Simulation summary

Crystal, Symmetry, Method, Mean atomic volume [Å3/atom], experiment
monoclinic wolframite NbScO4, -, r²SCAN, 11.7, -
trigonal CuYMgP2, "P3m1, No. 156", vdW-DF2, 20.3, -
wurtzite GaP, -, PBEsol, 20.1, GaP (F-43m): volume = 20.24 Å³/atom (diffraction)
rhombohedral CdHgSSe, "R3m, No. 160", MACE-MPA-0 (machine-learned potential), 28.7, -